Simulation summary

InAlBi<sub>2</sub> (#156) | WC (remark: doubtful) | near-Fermi-level density of states (DOS, window half-width ≈ 0.2 eV) 0.034 states/eV per atom
TaNb<sub>3</sub>P<sub>4</sub> (#12) | LAK (remark: doubtful: it includes the strain energy of another functional's geometry) | heat of formation -0.60 eV atom⁻¹
Sr<sub>2</sub>RuNbO<sub>6</sub> (#123) | PBE+rVV10L | magnetic moment 0.12 μB/atom
In<sub>3</sub>PSb<sub>2</sub> (#44) | revPBE+D3 | average volume per atom 32.4 Å3/atom
CuInO<sub>2</sub> (#194), same cell size and shape as CuGaO<sub>2</sub> | PBEsol (remark: without LO-TO splitting) | highest optical phonon frequency at Γ 921 1/cm [measured: unstrained CuInO2 (3-layer polytype, R-3m): highest zone-centre phonon = 678 cm⁻¹ (powder, Raman)]
Si<sub>2</sub>GeO<sub>6</sub> (#5) | r²SCAN (remark: doubtful: it includes the strain energy of another functional's geometry) | heat of formation -2.60 eV atom⁻¹
Nb<sub>3</sub>Mo<sub>3</sub>CuAl (#25) | LDA | theoretical bandgap energy 0.00 eV
hcp Ru (#194) | LDA | average volume per atom 13.1 Å3/atom [measured: volume = 13.55 Å³/atom (diffraction)]
WMo2ReS8 (P-6m2), +2% uniaxial strain along [11-20] | PBE+D3(BJ) | average volume per atom 17.4 Å3/atom
MgLaLuO4 (I4mm) | r²SCAN | heat of formation -3.42 eV atom⁻¹
Sr<sub>3</sub>HfTi<sub>2</sub>O<sub>9</sub> (#123), uniaxial [001] strain of -2.4% | PBEsol | CBM effective mass 0.61 m0
CdZnH<sub>2</sub>F<sub>2</sub> (#65) | PET-MAD-S 1.6+D3(BJ) (machine-learned potential) | average volume per atom 11.5 Å3/atom